* GeSi4 (space group #160), +1% (10-10) biaxial strain: mBJ mean electron effective mass 0.30 m_e
* L10 AuCu (space group #123), +1% (001) biaxial strain: PET-OMat-S (machine-learned potential) volume 14.9 Å³/atom; vs observed: unstrained AuCu (P4/mmm): volume = 14.39 Å³/atom (diffraction)
* MnFePdNi5 (space group P4/mmm): PBEsol net magnetic moment 1.22 μB/atom
* TaW3S7Se (space group #156), +3% (0001) biaxial strain: PBE+D3(BJ) density of states within about 0.4 eV of the Fermi level 0.181 states/eV per atom, energy relative to the unstrained cell 26.61 meV/atom, mean in-plane stress, positive in tension 7.609 GPa
* Zr3Mo2AlN6 (space group #156): r2SCAN (remark: doubtful: it includes the strain energy of another functional's geometry) formation energy -1.04 eV/atom
* MgB2ZrO6 (space group #148): MACE-MPA-0 (machine-learned potential) (remark: without LO-TO splitting) highest zone-center phonon frequency 1179 cm-1
* InGa3TeSe3 (space group #156): PET-OMat-S+D3(BJ) (machine-learned potential) lowest optical phonon at the zone centre (negative if imaginary) 17.70 cm⁻¹
* TaTiWC3 (space group #44): MACE-MPA-0 (machine-learned potential) formation energy -0.55 eV/atom
* Hf3ZrS8 (space group #12), under uniaxial strain of -0.8% in the [001] direction: PBE+D3(BJ) energy relative to the unstrained cell 0.654 meV/atom, uniaxial stress, positive in tension -1.095 GPa
* KLaSiS4 (space group #11), (001)-plane biaxial strain: +2.4%, cell clamped out of plane: r2SCAN hole mass (harmonic mean over directions) 0.928 m_e, energy relative to the unstrained cell 6.266 meV/atom, mean in-plane stress, positive in tension 1.591 GPa
* Ba2PbHfO6 (space group #225): r2SCAN calculated band gap 2.77 eV
* Na2CoNiO4 (space group #164): LDA net magnetic moment 0.13 μB/atom